Calculated properties

Neutral V_{O} (next to 3 Al and 1 Ga) in monoclinic GaAlO3 in C2/m, no. 12 (supercell of 30 atoms) was studied in HSE06@PBE, where its theoretical widest gap near the Fermi level equals 3.837 eV and its theoretical gap between filled and empty levels equals 3.837 eV. In the lab, GaAlO3 (alloy, R-3c) shows a band gap of 6.45 eV (film, XPS energy-loss onset). F_{O} (next to 2 Hf and 1 Nb) in TiHf2NbO8 in C2/m, no. 12 (12.5% F-doped) was studied in DFT-r2SCAN (remark: doubtful: the average over energy may be far from the value at the Fermi level itself, and can even change the other way), where its density of states within about 0.4 eV of the Fermi level equals 0.315 states/eV per atom. SnGe4C in Cm was studied in DFT-PBEsol, where its lattice constant a equals 20.33 Å, its lattice constant b equals 3.850 Å, its lattice constant c equals 6.706 Å, its density equals 5.644 g/cm³, its mean distance to the nearest neighbour equals 2.262 Å and its β of the conventional cell equals 109.2 °. A neutral Se vacancy in a sheet of Ga2SeS (36-atom cell) was studied in HSE06@PBE (remark: doubtful), where its ionization energy equals 5.74 eV. LaY3Ta2Nb2O16 in C2, no. 5 was studied in DFT-HSE06 (remark: doubtful: it includes the strain energy of another functional's geometry), where its energy of mixing from La2TaNbO8 and Y2TaNbO8 in the C2 structure equals 9.658 meV/atom. Within DFT-PBEsol, the (100) PdNiGe2 surface in Pmn21, no. 31 (5.3 Å slab) is found to have a density of states within about 0.2 eV of the Fermi level of 0.440 states/eV per atom. Within DFT-PBEsol, the (110) ordered PbS0.5Se0.5 surface in P4mm, no. 99 (9.2 Å slab) is found to have a theoretical band gap of 0.72 eV. When bulk PbS0.5Se0.5 (alloy, Fm-3m) is measured, the band gap is 0.33 eV (300 K). Sb_{Ge} in ordered Si0.5Ge0.5 in R-3m, no. 166 (site fraction 1/14) was studied in optB88-vdW (remark: doubtful: it includes the strain energy of another functional's geometry), where its substitution energy equals 1.03 eV. An ultrathin sheet of Hf3Se5Te in R3, no. 146 (layer count 2) was studied in r²SCAN+rVV10 (remark: doubtful), where its electron affinity equals 4.97 eV. Within SevenNet-l3i5+D3(BJ) (machine-learned potential), InSb3Se2Te4 in Cm is found to have a volume of 29.3 Å³/atom. the (110) cubic AlN surface in F-43m, no. 216 (4.6 Å slab) was studied in DFT-PBEsol, where its mean distance to the nearest neighbour equals 1.823 Å, its distance between the film's outermost nuclei equals 3.100 Å and its shortest distance between two atoms equals 1.791 Å. the (11-20) hexagonal CdTe surface (6.9 Å slab) was studied in PBE0@PBE, where its theoretical smallest direct gap equals 3.177 eV. When CdTe (P63mc) is measured, the band gap is 1.47 eV (film, UV-Vis absorption). Within vdW-DF, LiFe2ZnAs2 in Pmma, no. 51 (remark: doubtful: it includes the strain energy of another functional's geometry) is found to have a formation energy of -0.09 eV/atom. Within DFT-r2SCAN, PtAs2 in P-3m1, no. 164 is found to have a volume of 18.5 Å³/atom. In the lab, PtAs2 (Pa-3) shows a volume of 17.70 Å³/atom (diffraction). A neutral S vacancy (site 3 of 4) in TaW3S4Se4 in P3m1 (36-atom cell) was studied in GFN1-xTB (tight binding), where its density of states within about 0.4 eV of the Fermi level equals 0.284 states/eV per atom. the (110) CaB6 surface in Pm-3m, no. 221 (8.8 Å slab) was studied in DFT (LDA) (remark: doubtful: it includes the strain energy of another functional's geometry), where its surface energy equals 3.22 J/m2. Y2O3 in R-3c, no. 167 was studied in DFT-PBE, where its volume equals 14.7 Å³/atom. When Y2O3 (Ia-3) is measured, the volume is 14.81 Å³/atom (diffraction). Within DFT (LDA), C15 NbCo2 in Fd-3m (remark: doubtful) is found to have a largest spin moment on one atom of 0.000 μB. Within DFT-PBEsol, the (111) L12 Fe3Pt surface (8.6 Å slab) is found to have a net magnetic moment of 2.21 μB/atom. the (010) CuAl2 surface in Cmmm, no. 65 (17.4 Å slab) was studied in revPBE+D3(BJ) (remark: doubtful: it includes the strain energy of another functional's geometry), where its surface energy equals 1.99 J/m2. the (11-20) MgZn2S3 surface in R3m, no. 160 (7.7 Å slab) was studied in DFT-PBE, where its ionization energy equals 6.22 eV. An ultrathin sheet of alpha-Sb2Te3 (1 ML) was studied in HSEsol, where its theoretical smallest direct gap equals 1.206 eV. Within DFT (LDA), a neutral Si-on-Ge antisite in Mg2GeSiN4 in Pc (32-atom cell) is found to have a mean outward shift of the defect site's first shell of neighbours of -0.092 Å and a largest shift of a host atom of 0.099 Å. Within mBJ, O_{N} (site 1 of 4) in alpha-Si3N4 (site fraction 1/16) is found to have a net spin moment of the cell of 1 μB and a largest spin moment on one atom of 0.332 μB. TiCo in Pm-3m, no. 221 was studied in DFT-PBEsol, where its volume equals 12.7 Å³/atom. An ultrathin sheet of γ-GaSe in R3m, no. 160 (layer count 2) was studied in PBE+D3(BJ), where its ionization energy equals 5.49 eV. As measured, GaSe (phase not stated) has an ionisation energy of 5.4 eV. the (110) Ti2ReRu surface in Fm-3m, no. 225 (8.8 Å slab) was studied in DFT-PBE, where its work function equals 4.58 eV. ordered GeS0.5Se0.25Te0.25 in Pm, no. 6 was studied in rVV10, where its formation energy equals -0.27 eV/atom. The (100) surface of Li2LuCl5 in I4/m (8.1 Å film) was studied in RPBE, where its ionization energy equals 7.29 eV. ordered Ta0.5Nb0.5WO4 in Cmmm, no. 65 was studied in DFT (LDA), where its lattice constant a equals 6.874 Å, its lattice constant b equals 6.921 Å, its lattice constant c equals 5.560 Å, its density equals 9.660 g/cm³, its mean distance to the nearest neighbour equals 1.975 Å and its shortest distance between two atoms equals 1.947 Å. the (11-20) ZnSiN2 surface in R-3m, no. 166 (7.1 Å slab) was studied in MACE-MPA-0 (machine-learned potential), where its surface energy equals 1.54 J/m2. Within GW (G0W0 from PBE), LaScAlGaO6 in R3, no. 146 is found to have a theoretical band gap of 6.79 eV.